antifluorite lithium selenide in Fm-3m, cubic, +2% (111) biaxial strain by PET-OMat-S (machine-learned potential) → mean phonon thermal conductivity κph at a temperature of 300 K 6.396 W/m-K, lattice thermal conductivity perpendicular to the c axis at 300 K 6.247 W/m-K, κL along the c axis at 300 K 6.694 W/m-K, Tr(κL)/3 at 300 K with zero isotopic mass variance 6.711 W/m-K
zinc-blende gallium(III) arsenide in F-43m, cubic, uniaxial [110] strain of +1.2% by PET-OMat-S (machine-learned potential) → mean phonon thermal conductivity κph at a temperature of 300 K 30.79 W/m-K, Tr(κL)/3 at 300 K with zero isotopic mass variance 31.41 W/m-K [measured: unstrained GaAs (F-43m): thermal conductivity 45 W/(m K) (300 K)]